First-principles data

Formula	Space group	System	Theory	Remark	Result	experimental value
titanium dioxide (TiO2)	P6222, #180	-	DFT-PBEsol	-	volume per atom 19.7 Å³ per atom	TiO2 (P42/mnm): volume 10.38 Å³/atom (diffraction)
chalcopyrite zinc silicon arsenide	-	(110) facet, film 4.0 angstroms in thickness	DFT-PBE	doubtful: it includes the strain energy of another functional's geometry	surface energy γ 0.53 J m⁻²	-